Calculated properties

| crystal | symmetry | case | functional | remark | calculated VBM–CBM gap [eV] | observed |
|---|---|---|---|---|---|---|
| Ba2CoWO6 | Fm-3m | - | r2SCAN+U | - | 2.71 | optical gap = 2.6 eV (single crystal, surface photovoltage at room temperature) |
| CdS0.514Se0.486 | F-43m | randomly substituted solid solution | HSE06 | - | 1.79 | - |
| Cd5SeS4 | R3m | - | r2SCAN+rVV10 | - | 1.16 | - |
| In0.246Ga0.754P | F-43m | random alloy | HSE06 | - | 2.27 | - |
| Ge0.976Zr0.024O2 | P42/mnm | random alloy | HSE06 | - | 3.74 | - |
| Zn0.75Mg0.25SiN2 | Pna21 | randomly substituted solid solution | HSE06 | - | 4.97 | - |
| cupric perrhenate | P-1 | - | r2SCAN+rVV10 | - | 1.08 | - |
| La3Ir0.125Nb0.875O7 | Cmcm | randomly substituted solid solution | HSE06 | - | 1.84 | - |
| Ni0.25Mn0.75MoO4 | P2/c | random alloy | HSE06 | - | 2.46 | - |
| Ge(SeO3)2 | P21/c | - | r2SCAN | - | 4.74 | band gap = 5.27 eV (powder, optical diffuse reflectance) |
| BaCo0.75Cr0.25P2O7 | P-1 | randomly substituted solid solution | HSE06 | - | 3.49 | - |
| Ag2.667Cu0.333AsS4 | Pmn21 | randomly substituted solid solution | HSE06 | - | 1.48 | - |
| Sm2Ru2O7 | Fd-3m | - | r2SCAN | 4f levels left out | 0.13 | - |
| BaAgP0.267Bi0.733 | P63/mmc | randomly substituted solid solution | HSE06 | - | 0.27 | - |
| AgAlS1.5Te0.5 | I-42d | randomly substituted solid solution | HSE06 | - | 2.31 | - |
| TiSe0.125O1.875 | Pbca | randomly substituted solid solution | HSE06 | - | 2.16 | - |
| In1.8Lu0.2Si2O7 | C2/m | randomly substituted solid solution | HSE06 | - | 4.85 | - |
| ZnVRhO4 | I41/amd | randomly substituted solid solution | HSE06 | - | 2.74 | - |
| Gd0.375Y0.625VO3 | Pnma | random alloy | HSE06 | - | 2.38 | - |
| Zn0.25Cd0.75Se | P63mc | randomly substituted solid solution | HSE06 | - | 1.74 | - |
| Zn0.875Ni0.125WO4 | P2/c | randomly substituted solid solution | HSE06 | - | 4.31 | - |
| magnesium methanide | Fm-3m | - | r2SCAN | - | 1.11 | - |
| Ru0.125V1.875O5 | Pmmn | randomly substituted solid solution | HSE06 | - | 2.00 | - |
| Cr7(PO4)6 | P-1 | - | r2SCAN+U | - | 0.67 | - |